According to PBEsol, Eu_Sr (6-fold site) in Sr₂RuAgO₆ [No. 146] (substitution level 1/8) has an a-axis lattice constant of 5.794 Å, a lattice parameter c of 13.51 Å, a mean distance between the dopant and its 6 nearest neighbours of 2.363 Å and a per-atom volume change ΔV/V_0 of -0.062 %.

At the r2SCAN level, substitutional vanadium on the W site (next to 8 W) in NbW₃Mo₂ [No. 123] (substitution level 1/12) shows an a-axis lattice constant of 3.171 Å, a lattice parameter c of 9.549 Å, a mean distance between the dopant and its 8 nearest neighbours of 2.730 Å and a per-atom volume change ΔV/V_0 of -0.678 %.

According to r2SCAN, Ni_B in chalcopyrite CuBS₂ (substitution level 1/10) has an a-axis lattice constant of 4.999 Å, a lattice parameter c of 9.205 Å, a mean distance between the dopant and its 4 nearest neighbours of 2.177 Å and a per-atom volume change ΔV/V_0 of 2.254 %.

According to PBEsol, Li_Ni (site 3 of 5) in CoPd₂Ni₅ [No. 160] (doped with 5% lithium) has an a-axis lattice constant of 2.565 Å, a lattice parameter c of 49.13 Å, a mean distance between the dopant and its 12 nearest neighbours of 2.519 Å and a per-atom volume change ΔV/V_0 of 0.276 %.

According to r2SCAN+rVV10, ordered PtS₀.₅Se₁.₅ [No. 156] has an a-axis lattice constant of 3.686 Å and a lattice parameter c of 10.52 Å.

According to PBEsol, RuCo₂NiAl₄ [No. 5] has an a-axis lattice constant of 5.765 Å, a b-axis lattice constant of 11.33 Å and a lattice parameter c of 2.917 Å.

According to r2SCAN, Nb₂MoZn [No. 123] has an a-axis lattice constant of 3.281 Å and a lattice parameter c of 6.091 Å.

According to PBEsol, PrRuSi₂ [No. 11] has an a-axis lattice constant of 4.424 Å, a b-axis lattice constant of 4.062 Å, a lattice parameter c of 8.162 Å, a density of 6.934 g cm⁻³, an average distance from each atom to its closest neighbor of 2.505 Å and an angle β between the conventional lattice vectors a and c of 103.2 deg. When it is measured, a = 4.471, b = 4.056, c = 8.272 Å (on the paper's own axes).

At the PBEsol level, Sc₄C₂SbP [No. 38] shows an a-axis lattice constant of 13.36 Å, a b-axis lattice constant of 3.374 Å, a lattice parameter c of 5.830 Å, a density of 4.506 g cm⁻³, an average distance from each atom to its closest neighbor of 2.431 Å and a mean interatomic distance between phosphorus and its 6 nearest neighbouring atoms of 2.676 Å.

According to r2SCAN, C_N in Ti₃ZnN [No. 63] (substitution level 1/6) has an a-axis lattice constant of 3.069 Å, a b-axis lattice constant of 10.65 Å, a lattice parameter c of 8.313 Å, a mean distance between the dopant and its 6 nearest neighbours of 2.102 Å and a per-atom volume change ΔV/V_0 of 0.638 %.

According to r2SCAN, H_N in marcasite-type ruthenium dinitride (substitution level 1/16) has an a-axis lattice constant of 4.071 Å, a b-axis lattice constant of 4.888 Å, a lattice parameter c of 2.713 Å, a mean separation between the doped site and its nearest neighbour (NN) of 1.082 Å and a per-atom volume change ΔV/V_0 of 0.233 %.

According to PBEsol, fluorite neptunium dioxide has an a-axis lattice constant of 5.326 Å, a density of 11.83 g cm⁻³, an average distance from each atom to its closest neighbor of 2.306 Å and a minimum nearest-neighbour distance of 2.306 Å. In the lab, NpO2 (Fm-3m) shows a = 5.434 Å (fluorite type) and a density of 11.1 g/cm³ (fluorite).